DFT results

[optB86b-vdW] PbMgS2 (P3m1): volume = 28.0 Å³ per atom
[SevenNet-l3i5 (machine-learned potential)] URu2Si2 (I4/mmm) (remark: not the ground state): volume = 16.3 Å³ per atom; vs expt.: volume 16.30 Å³/atom (diffraction)
[PET-OMat-S (machine-learned potential)] intermetallic PdCu2In2 (R-3m): volume = 16.7 Å³ per atom
[MACE-MPA-0 (machine-learned potential)] Ca1 I6 K1 Na1 Sr1 (R3): volume = 45.2 Å³ per atom
[DFT (r2SCAN)] hexagonal nickel nitride, ε_[11-20] = -3%, uniaxial: volume = 9.6 Å³ per atom
[r2SCAN+rVV10] MgZrTe2 (P63/mmc): volume = 25.1 Å³ per atom
[hybrid DFT (HSE06)] niobium disilicide (Cmcm): volume = 14.8 Å³ per atom; vs expt.: NbSi2 (P6222): volume 14.60 Å³/atom (diffraction)
[DFT (r2SCAN)] lead tin sulfide (Pb3SnS4) (Pmma): volume = 26.5 Å³ per atom
[DFT (r2SCAN)] niobium vanadium oxide (NbVO5) (Cc): volume = 11.2 Å³ per atom
[DFT (PBEsol)] intermetallic PtPd6Cd (P4/mmm): volume = 15.1 Å³ per atom
[DFT (PBEsol)] intermetallic Sc5Ni (C2/m), pressurized to 2 GPa: volume = 20.2 Å³ per atom
[DFT (r2SCAN)] Ba1 Ca1 Nb1 O6 Ta1 (F-43m), ε_[001] = +3%, uniaxial: volume = 13.5 Å³ per atom
[PET-MAD-S 1.6 (machine-learned potential)] rock-salt silver(I) fluoride (Fm-3m): volume = 14.9 Å³ per atom; vs expt.: volume 14.89 Å³/atom (diffraction)
[PET-MAD-S 1.6 (machine-learned potential)] ruthenium palladium germanide (RuPd3Ge4) (Pm), +1% equibiaxial strain in (001): volume = 15.9 Å³ per atom
[Stillinger-Weber (force field)] Zn5HgSe3Te3 (P3m1), at 1.5 GPa: volume = 25.8 Å³ per atom
[TM] Br6 Cs1 P1 Sn1 (P312): volume = 39.5 Å³ per atom